{"compound": "VAlF5", "space_group": "Immm", "method": "r²SCAN", "mean atomic volume [Å³ per atom]": 11.9}
{"compound": "ZrTiVN4", "space_group": "Cmc2_1", "method": "PET-OMat-S (machine-learned potential)", "mean atomic volume [Å³ per atom]": 10.2}
{"compound": "TaPt", "space_group": "Pmma", "method": "GGA-PBEsol", "mean atomic volume [Å³ per atom]": 15.9}
{"compound": "Ba3GeAlSn2", "space_group": "Imm2", "method": "GGA-PBEsol", "mean atomic volume [Å³ per atom]": 33.5}
{"compound": "SbAl2B2As5", "space_group": "R3m", "method": "r²SCAN", "mean atomic volume [Å³ per atom]": 20.6}
{"compound": "Hf2Te", "space_group": "C2/m", "system": "+1% biaxial strain in the (001) plane", "method": "HSE", "mean atomic volume [Å³ per atom]": 24.4}
{"compound": "Tl2YBiS4", "space_group": "P2/m", "method": "r²SCAN", "mean atomic volume [Å³ per atom]": 26.8}
{"compound": "Fe7Al2", "space_group": "P-3m1", "system": "under 5 GPa pressure", "method": "GGA-PBEsol", "mean atomic volume [Å³ per atom]": 11.0}
{"compound": "CuGa2PS2", "space_group": "I-4m2", "system": "+1.5% uniaxial strain along [001]", "method": "AM05", "mean atomic volume [Å³ per atom]": 19.1}
{"compound": "Zn8S5Se2Te", "space_group": "P3m1", "system": "biaxially strained by +1.5% in the (0001) plane", "method": "r²SCAN", "mean atomic volume [Å³ per atom]": 21.8}
{"compound": "CuAuLi8", "space_group": "I4_1/a", "method": "optPBE-vdW", "mean atomic volume [Å³ per atom]": 16.1}
{"compound": "YPdSi", "space_group": "P6_3/mmc", "method": "DFT-LDA", "mean atomic volume [Å³ per atom]": 18.4}
{"compound": "Mg2NiSe4", "space_group": "Imma", "method": "DFT-LDA", "mean atomic volume [Å³ per atom]": 21.3}
{"compound": "C52H62Si2", "space_group": "P-1", "method": "rVV10", "remark": "doubtful: the cell isn't fully relaxed", "mean atomic volume [Å³ per atom]": 9.1, "expt.": "volume 9.86 Å³/atom (296 K, diffraction)"}
{"compound": "YbCo2Ga2", "space_group": "I4/mmm", "system": "-3% biaxial strain in the (001) plane", "method": "r²SCAN", "mean atomic volume [Å³ per atom]": 15.5}
{"compound": "TlSe-type thallium indium disulfide", "space_group": "I4/mcm", "method": "PET-OMAD-S (machine-learned potential)", "mean atomic volume [Å³ per atom]": 24.8, "expt.": "TlInS2 (P63/mmc): volume 23.63 Å³/atom (diffraction)"}
{"compound": "tungsten diphosphide", "space_group": "C2/m", "method": "GGA-PBEsol", "mean atomic volume [Å³ per atom]": 14.4, "expt.": "volume 14.60 Å³/atom (diffraction)"}
{"compound": "TiCoP", "space_group": "F-43m", "method": "GGA-PBEsol", "mean atomic volume [Å³ per atom]": 13.0}
{"compound": "VW8", "space_group": "I4/mmm", "method": "GGA-PBEsol", "mean atomic volume [Å³ per atom]": 15.4}
{"compound": "Ge2S5", "space_group": "C2/m", "method": "PET-OMat-S (machine-learned potential)", "mean atomic volume [Å³ per atom]": 25.0}
{"compound": "Sn5Se4Te", "space_group": "I4/mmm", "method": "GGA-PBEsol", "mean atomic volume [Å³ per atom]": 27.3}
{"compound": "FeCoPd6", "space_group": "P4/mmm", "system": "under 10 GPa pressure", "method": "EAM (force field)", "mean atomic volume [Å³ per atom]": 13.4}
{"compound": "YRh2B2C", "space_group": "I4/mmm", "system": "under 10 GPa pressure", "method": "TM", "mean atomic volume [Å³ per atom]": 11.7}
{"compound": "YLuSn", "space_group": "P4/nmm", "method": "r²SCAN", "mean atomic volume [Å³ per atom]": 28.0}